Calculated properties

In experiments on Li3SbO4 (P2/c), the volume is 9.49 Å³/atom (293 K, diffraction). According to vdW-DF-cx, Li3SbO4 (space group I4/mmm, #139) has a volume of 9.5 Å³ per atom. At the PBEsol level, YCuSe2 (space group P21/c, #14) shows a volume of 20.3 Å³ per atom. At the HSE06@PBE level, SiPCl (space group P1, #1) shows a computed band gap of 1.33 eV. As measured, Se (P3221) has a C33 of 83.6 GPa (at room temperature, on a single crystal), a C44 of 14.8 GPa (trigonal, single crystal, 298 K), a Poisson's ratio of 0.27 (trigonal, isotropic value calculated from elastic data), a longitudinal speed of sound of 3350 m/s (293 K) and a Debye temperature of 145 K (hexagonal, 300 K). As measured, Se (amorphous) has a transverse speed of sound of 0.96 km/s (290 K). According to PBEsol, gray selenium (Se) has an elastic constant C33 of 104.1 GPa, an elastic constant C44 of 39.23 GPa, a Poisson's ratio (Hill average) of 0.222, a longitudinal speed of sound in a polycrystal of 3.201 km/s, a transverse speed of sound in a polycrystal of 1.915 km/s and an elastic Debye temperature of 218.8 K. At the PBE level, W2MoSi6 (space group C222, #21) (-0.5% uniaxial strain along [001]) shows a longest distance from Mo to its first shell of neighbours of 2.700 Å and a mean transverse strain of 0.141 %. At the r2SCAN+rVV10 level, NbPtTe4 (space group P2/m, #10) shows a density of states within about 0.2 eV of the Fermi level of 0.604 states/eV per atom. According to HSE06@PBE, Zn6SeS2Te3 (space group P31m, #157) (-0.8% biaxial strain in the (0001) plane) has a computed band gap of 1.18 eV. According to optB86b-vdW, Ge2SSe (space group P4/nmm, #129) (remark: doubtful: it includes the strain energy of another functional's geometry) has a formation energy of -0.28 eV per atom. At the MACE-MPA-0 (machine-learned potential) level, BaSrHfTiO6 (space group F-43m) (-2.25% biaxial strain in the (001) plane) shows an energy relative to the unstrained cell of 15.53 meV/atom and a mean in-plane stress, positive in tension of -8.561 GPa. According to PBE+D3, wurtzite AlAs (space group P63mc) has a lowest optical phonon at the zone centre (negative if imaginary) of 70.20 cm⁻¹. Experiment gives Sn3N4 (Fd-3m) at ambient pressure a band gap of 1.6 eV (powder, soft X-ray absorption and emission spectroscopy). According to r2SCANh, Sn3N4 (space group P63/m, #176) (at 20 GPa, started as P63) has a computed smallest direct gap of 2.639 eV. At the PBEsol level, ZnSnSi2O7 (space group C2) shows a lattice constant a of 6.527 Å, a lattice constant b of 8.350 Å, a lattice constant c of 4.715 Å, a density of 4.696 g/cm³, a mean distance to the nearest neighbour of 1.702 Å and a β of the conventional cell of 104.2 °. According to HSE06@PBE, LiPSe2 (space group Cc, #9) has a computed band gap of 1.46 eV. According to MACE-MPA-0 (machine-learned potential), Sr2CaTi3O9 (space group Cmmm) (-2% uniaxial strain along [010]) has a volume of 12.0 Å³ per atom. At the PET-OMat-S (machine-learned potential) level, Ta2Ti2Si3Ge (space group Pm) shows a volume of 15.8 Å³ per atom. According to rev-vdW-DF2, W3Mo (space group P2/m, #10) (-2.4% biaxial strain in the (100) plane, other dimensions held) has a density of states within about 0.2 eV of the Fermi level of 0.487 states/eV per atom and a mean Fermi velocity of 7.671 10⁵ m/s. According to PBE, Sr2H3I (space group P-3m1, #164) (+1% uniaxial strain along [1-100]) (remark: doubtful) has an electron effective mass of 0.57 electron masses. At the PBE level, In2GaAl3As6 (space group Cm, #8) (+2% biaxial strain in the (010) plane, other dimensions held) shows a mean distance to the nearest neighbour of 2.546 Å, a shortest distance from Ga to its first shell of neighbours of 2.538 Å and a longest distance from Ga to its first shell of neighbours of 2.565 Å. At the RPBE level, Co5Cu (space group P-62m, #189) shows a density of states within about 0.2 eV of the Fermi level of 0.726 states/eV per atom, a spin polarisation near the Fermi level of -60.84 % and a largest spin moment on one atom of 1.628 μB. At the PBE+D3(BJ) level, AgPO2H2 (space group C2/m, #12) shows a hole mass (harmonic mean over directions) of 1.226 m_e. According to WC, MgZnO2 (space group P3m1, #156) (-2.25% biaxial strain in the (0001) plane, other dimensions held) has an energy relative to the unstrained cell of 13.88 meV/atom and a mean in-plane stress, positive in tension of -7.723 GPa. According to PBEsol, MnFe6Pt2Pd (space group P4mm, #99) (-0.5% uniaxial strain along [001]) has a lattice constant a of 2.712 Å, a lattice constant c of 16.73 Å, a density of 11.96 g/cm³, a mean distance to the nearest neighbour of 2.519 Å, a shortest distance from Mn to its first shell of neighbours of 2.389 Å and a longest distance from Mn to its first shell of neighbours of 2.397 Å. According to r2SCAN, HfZr2SiO8 (space group Pm, #6) has an electron effective mass of 0.77 electron masses. At the PBE0@PBE level, CdZnSn2O6 (space group R3, #146) (+1.5% biaxial strain in the (10-10) plane, other dimensions held) shows a computed band gap of 3.64 eV.